Simulation summary

| Compound | Symmetry | System | measured | Method | Remark | Result |
|---|---|---|---|---|---|---|
| zinc-blende SiGe | - | (1 1 0) slab, H-passivated thin film, t = 3.9 Å | - | PBE | - | ionization potential 5.03 eV |
| tetragonal SnGeO4 | P-421m, No. 113 | - | - | PBEsol | - | average volume per atom 10.8 Å³ per atom |
| tetragonal KNa2BN2 | I4/mmm, No. 139 | - | a = 4.236, c = 10.301 Å (X-ray powder diffraction) | r2SCAN | - | a-axis lattice constant 4.204 Å; lattice constant c 10.26 Å |
| Pd4S | P-421c | (100) surface, 10.4 Å film | - | PBE | - | mean density of states in a window of roughly ±0.2 eV centred on EF 0.870 states/eV per atom |
| cubic spinel cadmium indium oxide | - | - | - | PBEsol | - | ΔEf -1.50 eV/atom |
| monoclinic TaSnS3Se | Pm, No. 6 | 2D form, 2 layers thick | - | rev-vdW-DF2 | - | WF 5.59 eV |
| orthorhombic NiGe | Pnma | - | a = 5.4, b = 3.45, c = 5.85 Å (powder, X-ray diffraction, on the paper's own axes) | PBEsol | - | a-axis lattice constant 5.293 Å; lattice constant b 3.459 Å; lattice constant c 5.719 Å; crystal density 8.330 g/cm³; mean NN distance 2.322 Å; closest atom–atom distance 2.322 Å |
| zinc-blende aluminium phosphide | - | (1 1 0) slab, 7.8 Å thick film | - | r2SCAN | - | ionization potential 6.05 eV |
| 1T-TiTe2 | P-3m1 | sheet, 5 layers | TiTe2 (1T-CdI2 type, P-3m1): work function 5.5 eV ((001) face, very-low-energy electron diffraction) | LDA | - | WF 5.06 eV |
| NbWTi2O8 | Cmmm | neutral O vacancy (next to 1 Nb and 2 Ti), 24-atom cell, from the pure elements | - | PBEsol | - | formation enthalpy 6.03 eV |
| rhombohedral MgScGaO4 | R3m, No. 160 | (11-20) slab, 4.9 Å thick film | - | PBE | doubtful: it includes the strain energy of another functional's geometry | surface formation energy 1.22 J m⁻² |
| hexagonal YH3O3 | P63, No. 173 | - | - | PBEsol | - | a-axis lattice constant 6.192 Å; lattice constant c 3.501 Å |
| orthorhombic TlInPb2I6 | Amm2, No. 38 | - | - | PBE | - | ΔEf -0.74 eV/atom |
| cubic MoSi | P213, No. 198 | - | - | PBEsol | - | theoretical bandgap energy 0.00 eV |
| monoclinic Co7AuIn4 | P2/m, No. 10 | zinc at the indium position (Zn_In) (next to 1 Au, 10 Co and 3 In), 1 in every 8 substituted | - | r2SCAN | - | substitution energy -0.55 eV |
| In3P2Sb | P3m1 | - | - | PET-OMAD-S (machine-learned potential) | - | lowest ω_opt(Γ) (< 0 if imaginary) 38.46 cm⁻¹ |
| awaruite (Ni3Fe) | - | (1 1 1) slab, 6.1 Å thick film | - | WC | doubtful: it includes the strain energy of another functional's geometry | surface formation energy 2.35 J m⁻² |
| 4H-copper | P63/mmc, No. 194 | - | Cu (Fm-3m): volume 11.79 Å³/atom (293 K, diffraction) | PBEsol | - | average volume per atom 11.3 Å³ per atom |
| rhombohedral PtPdSi4 | R-3m, No. 166 | (11-20) slab, 4.4 Å thick film | - | PBE | - | mean density of states in a window of roughly ±0.2 eV centred on EF 0.560 states/eV per atom |
| trigonal Ga2BSbAs2 | P3m1, No. 156 | - | - | PBEsol | - | theoretical bandgap energy 0.70 eV |
| tetragonal TiCu | P4/mmm, No. 123 | (1 1 0) slab, 5.6 Å thick film | - | LDA | - | mean NN distance 2.558 Å; z_max − z_min of the slab's atomic positions 3.708 Å; closest atom–atom distance 2.514 Å |
| NaCl-type gallium(III) arsenide | - | - | GaAs (F-43m): density 5.3165 g/cm³ (300 K) | PBEsol | - | a-axis lattice constant 5.302 Å; crystal density 6.445 g/cm³; mean NN distance 2.651 Å; mean bond length at the Ga site for 6-fold coordination 2.651 Å |
| orthorhombic MgZnO2 | Pmc21, No. 26 | yttrium at the magnesium position (Y_Mg), 1 in every 8 substituted | - | SevenNet-l3i5+D3(BJ) (machine-learned potential) | - | substitution energy -0.77 eV |
| Si3H | - | sheet, with Br for the outermost H | - | PBEsol | - | EA 4.52 eV |